Simulation summary

DFT (PBEsol) gives YSc$_2$GaN$_4$ (space group P2/m, monoclinic) an enthalpy of formation of -1.4 eV/atom.

SCAN gives titanium orthosilicate (TiSiO$_4$) (space group P2, monoclinic) (remark: doubtful: it includes the strain energy of another functional's geometry) an enthalpy of formation of -3.2 eV/atom.

DFT-LDA gives CrMn2GaN (space group P4/mmm) an enthalpy of formation of -0.5 eV/atom.

DFT (PBE) gives hafnium oxide (HfO$_2$) (space group P3$_2$21, trigonal) an enthalpy of formation of -3.3 eV/atom. As measured, HfO2 (phase not stated) has a formation enthalpy of -266 kcal/mol, or -3.84 eV/atom (298 K).

DFT (PBEsol) gives WGeSi (space group Cm, monoclinic) an enthalpy of formation of -0.2 eV/atom.

PBE+D3(BJ) predicts that AuInS$_2$ (space group P3m1, trigonal) (remark: doubtful: it includes the strain energy of another functional's geometry) has an enthalpy of formation of -0.3 eV/atom.

PET-OMat-S+D3(BJ) (machine-learned potential) predicts that GeSi$_2$N$_4$ (space group Pm, monoclinic) has an enthalpy of formation of -0.9 eV/atom.

DFT-LDA gives Fe$_3$Pt$_2$Ni$_3$ (space group P4mm, tetragonal) an enthalpy of formation of -0.1 eV/atom.

r2SCAN meta-GGA gives BaSrCaMgSi$_2$O$_8$ (space group P3m1, trigonal) (remark: doubtful: it includes the strain energy of another functional's geometry) an enthalpy of formation of -3.3 eV/atom.

DFT (PBE) predicts that Ba2Zr2SSe5 (space group Amm2) has an enthalpy of formation of -1.6 eV/atom.

r2SCAN meta-GGA gives Ag3Sb (space group Pmm2) an enthalpy of formation of 0.1 eV/atom. When it is measured, the formation enthalpy is 1.13 kJ/mol (powder, EMF of galvanic cells against temperature).

r2SCAN meta-GGA gives Sc$_2$YN$_3$ (space group P-3m1, trigonal) (remark: doubtful: it includes the strain energy of another functional's geometry) an enthalpy of formation of -2.1 eV/atom.

DFT (PBEsol) predicts that InGa4As5 (space group I-4) has an enthalpy of formation of -0.3 eV/atom.

rSCAN predicts that Nb3WO8 (space group Cmmm) (remark: doubtful: it includes the strain energy of another functional's geometry) has an enthalpy of formation of -2.6 eV/atom.

SevenNet-l3i5 (machine-learned potential) predicts that Al3InO6 (space group R3) has an enthalpy of formation of -2.6 eV/atom.

r2SCAN meta-GGA gives zinc sulfate (ZnSO$_4$) (space group F-43m, cubic) an enthalpy of formation of -1.5 eV/atom. As measured, ZnSO4 (Pnma) has a formation enthalpy of -983 kJ/mol, or -1.7 eV/atom (298 K).